At the r²SCAN+rVV10 with HSE06 band edges level, R-3c Al2O3(0001) on Fm-3m ThO2(111) shows an E<sub>v</sub>(Al<sub>2</sub>O<sub>3</sub>) - E<sub>v</sub>(ThO<sub>2</sub>) of 0.731 eV and an E<sub>c</sub>(Al<sub>2</sub>O<sub>3</sub>) - E<sub>c</sub>(ThO<sub>2</sub>) of 2.90 eV. According to r²SCAN+rVV10, cubic ZnS(110) covered by orthorhombic CrB(111) has a minimum atom–atom distance between film and substrate of 1.87 angstrom and a dipole potential step across the interface of 0.816 eV. According to r²SCAN+rVV10 with HSE06 band edges, a fcc Al(111) contact on cubic CdF<sub>2</sub>(111) (remark: this method failed a lab check: a barrier's change between two metals on one substrate) has a Schottky barrier Φ<sub>n</sub> of 0.102 eV and a Schottky barrier Φ<sub>p</sub> of 5.12 eV. According to r²SCAN+rVV10, hexagonal GaN(11-20) covered by cubic LaZn(110) has a minimum atom–atom distance between film and substrate of 2.09 angstrom and a dipole potential step across the interface of -1.24 eV. When the interface of Si with La2O3 is measured, the valence band offset is 3 eV (in size, film, XPS) and the conduction band offset is 2.3 eV (La2O3's edge is the higher, film, XPS). At the r²SCAN+rVV10 with HSE06 band edges level, trigonal La<sub>2</sub>O<sub>3</sub>(0001) deposited on cubic Si(111) shows an E<sub>v</sub>(La<sub>2</sub>O<sub>3</sub>) - E<sub>v</sub>(Si) of -3.38 eV and an E<sub>c</sub>(La<sub>2</sub>O<sub>3</sub>) - E<sub>c</sub>(Si) of 0.783 eV. According to r²SCAN+rVV10 with HSE06 band edges, hexagonal AlN(0001)A deposited on rhombohedral MoS<sub>2</sub>(0001) has an E<sub>v</sub>(AlN) - E<sub>v</sub>(MoS<sub>2</sub>) of -0.624 eV and an E<sub>c</sub>(AlN) - E<sub>c</sub>(MoS<sub>2</sub>) of 3.61 eV. At the DFT (r2SCAN) level, Ca3CdZrTi3O12 in P2 shows a magnetic moment of 0.0 μB per atom. According to DFT (r2SCAN), Fe2Co3B2 in I41/amd (remark: the magnetic order is undecided) has a largest atomic magnetic moment of 2.97 μ_B, a μ<sub>0M</sub> of 1.80 T, an absolute value of the spin polarization at E<sub>F</sub> of 62 % and an energy change from FM to the most stable non-FM ordering of 0.0 meV per magnetic atom. As measured, MoAl3 (Cm) has a volume of 15.11 Å³/atom (diffraction). At the DFT (r2SCAN) level, MoAl<sub>3</sub> in No. 71 shows a mean atomic volume of 15 Å^3/atom. At the r²SCAN+rVV10 level, cubic CuI(110) covered by monoclinic Ga<sub>2</sub>O<sub>3</sub>(100), lattice match 2 shows a work of interfacial separation of 0.242 J/m^2, a minimum atom–atom distance between film and substrate of 2.12 angstrom and a dipole potential step across the interface of -0.464 eV. At the r²SCAN+rVV10 with HSE06 band edges level, trigonal SnSe<sub>2</sub>(0001) deposited on monoclinic LaVO<sub>4</sub>(010) shows an E<sub>v</sub>(SnSe<sub>2</sub>) - E<sub>v</sub>(LaVO<sub>4</sub>) of 1.73 eV and an E<sub>c</sub>(SnSe<sub>2</sub>) - E<sub>c</sub>(LaVO<sub>4</sub>) of -2.12 eV. At the r²SCAN+rVV10 level, rock-salt LiF(100) covered by TiSi<sub>2</sub>(010) [Cmcm] (remark: this method failed a lab check: work of separation) shows a work of interfacial separation of 0.449 J/m^2. At the DFT (r2SCAN) level, MgIn2GeN4 in I-42m shows a mean atomic volume of 14 Å^3/atom. At the r²SCAN+rVV10 level, hexagonal AlN(11-20) covered by orthorhombic Ru<sub>4</sub>Si<sub>3</sub>(001), lattice match 2 shows a minimum atom–atom distance between film and substrate of 1.80 angstrom and a dipole potential step across the interface of 0.437 eV. According to r²SCAN with HSE06 band edges, Os on Ga2AsSb(110) (remark: this method failed a lab check: a barrier's change between two contacts on one III–V crystal; this method failed a lab check: a barrier's change between two nitrides or other such compounds on Si or Ge) has a Schottky barrier Φ<sub>n</sub> of 0.150 eV and a Schottky barrier Φ<sub>p</sub> of 0.262 eV. At the r²SCAN+rVV10 level, tetragonal SnO<sub>2</sub>(101) covered by tetragonal MgF<sub>2</sub>(110), lattice match 4 shows a work of interfacial separation of 1.46 J/m^2, a minimum atom–atom distance between film and substrate of 1.96 angstrom and a dipole potential step across the interface of -0.152 eV. At the r²SCAN+rVV10 level, orthorhombic Li<sub>2</sub>PdO<sub>2</sub>(001) covered by rock-salt KF(100) shows a work of interfacial separation of 0.846 J/m^2, a minimum atom–atom distance between film and substrate of 1.96 angstrom and a dipole potential step across the interface of -1.99 eV. At the r²SCAN+rVV10 level, I4/mcm KN3(100) on F-43m ZnS(110) shows a work of interfacial separation of 0.398 J/m^2, a minimum atom–atom distance between film and substrate of 2.05 angstrom and a dipole potential step across the interface of -1.29 eV. At the r²SCAN+rVV10 level, Fm-3m RbF(100) on Pm-3m SrTiO3(100), fit 2 shows a work of interfacial separation of 0.579 J/m^2, a minimum atom–atom distance between film and substrate of 1.97 angstrom and a dipole potential step across the interface of -2.26 eV. According to r²SCAN+rVV10, Fm-3m TaC(100) on F-43m ZnSe(110) (remark: this method failed a lab check: work of separation) has a work of interfacial separation of 0.604 J/m^2. At the r²SCAN+rVV10 with HSE06 band edges level, a monoclinic TiO(001) contact on hexagonal GaN(11-20) (remark: this method failed a lab check: a barrier's change between two metals on one substrate) shows a Schottky barrier Φ<sub>n</sub> of 0.538 eV and a Schottky barrier Φ<sub>p</sub> of 2.66 eV. According to r²SCAN+rVV10, P63/mmc Ru(0001) on Im-3m Mo(110), fit 3 has a work of interfacial separation of 5.53 J/m^2, a minimum atom–atom distance between film and substrate of 2.50 angstrom and a contact potential difference Φ(Ru) − Φ(Mo) of 0.591 eV. According to r²SCAN+rVV10, monoclinic HfO<sub>2</sub>(10-1) covered by cubic AgBr(110) has a work of interfacial separation of 0.736 J/m^2, a minimum atom–atom distance between film and substrate of 2.20 angstrom and a dipole potential step across the interface of 0.333 eV. According to a dielectric-dependent hybrid+SOC, the AgTaO<sub>3</sub>–K<sub>0.5</sub>Na<sub>0.5</sub>SbO<sub>3</sub> heterointerface, (001) orientation, at the in-plane lattice constant of SrZr<sub>0.25</sub>Ti<sub>0.75</sub>O<sub>3</sub> (remark: this method failed a lab check: barrier for electrons) has an E<sub>c</sub>(K<sub>0.5</sub>Na<sub>0.5</sub>SbO<sub>3</sub>) - E<sub>c</sub>(AgTaO<sub>3</sub>) of -2.05 eV. According to r²SCAN+rVV10, TiO<sub>2</sub>(100) [P4<sub>2</sub>/mnm] covered by monoclinic Ga<sub>2</sub>O<sub>3</sub>(100) has a work of interfacial separation of 0.819 J/m^2, a minimum atom–atom distance between film and substrate of 1.88 angstrom and a dipole potential step across the interface of -0.764 eV. According to r²SCAN with HSE06 band edges, a film of K on ZnS(001) (remark: this method failed a lab check: a barrier's change between two contacts on one III–V crystal; this method failed a lab check: a barrier's change between two nitrides or other such compounds on Si or Ge) has a Schottky barrier Φ<sub>n</sub> of 0.172 eV and a Schottky barrier Φ<sub>p</sub> of 3.19 eV. At the HSE06+SOC level, the In<sub>0.375</sub>Ga<sub>0.625</sub>Sb–AlAs<sub>0.125</sub>Sb<sub>0.875</sub> heterointerface, (001) orientation, at the in-plane lattice constant of In<sub>0.125</sub>Al<sub>0.875</sub>Sb shows an E<sub>c</sub>(AlAs<sub>0.125</sub>Sb<sub>0.875</sub>) - E<sub>c</sub>(In<sub>0.375</sub>Ga<sub>0.625</sub>Sb) of 0.568 eV, an E<sub>v</sub>(In<sub>0.375</sub>Ga<sub>0.625</sub>Sb) - E<sub>v</sub>(AlAs<sub>0.125</sub>Sb<sub>0.875</sub>) of 0.484 eV, a calculated band gap of In<sub>0.375</sub>Ga<sub>0.625</sub>Sb of 0.283 eV and a calculated band gap of AlAs<sub>0.125</sub>Sb<sub>0.875</sub> of 1.34 eV. At the r²SCAN+rVV10 level, Cmcm BaPd(010) on Fm-3m HfN(100) shows a work of interfacial separation of 0.751 J/m^2, a minimum atom–atom distance between film and substrate of 3.06 angstrom and a contact potential difference Φ(BaPd) − Φ(HfN) of 0.0478 eV. According to r²SCAN+rVV10, hexagonal AlN(0001)A covered by Td-WTe<sub>2</sub>(001) has a minimum atom–atom distance between film and substrate of 2.96 angstrom. At the r²SCAN+rVV10 level, rhombohedral ZrCl<sub>2</sub>(0001) covered by fluorite CaF<sub>2</sub>(111), lattice match 2 shows a work of interfacial separation of 0.213 J/m^2, a minimum atom–atom distance between film and substrate of 3.02 angstrom and a dipole potential step across the interface of 0.223 eV. At the r²SCAN+rVV10 with HSE06 band edges level, cubic GaP(110) deposited on orthorhombic FeP<sub>2</sub>(101) shows an E<sub>v</sub>(GaP) - E<sub>v</sub>(FeP<sub>2</sub>) of -0.162 eV and an E<sub>c</sub>(GaP) - E<sub>c</sub>(FeP<sub>2</sub>) of 0.436 eV. According to DFT (r2SCAN), a film of Ta on Ge(110) has an interface energy per unit area of 0.945 J/m^2.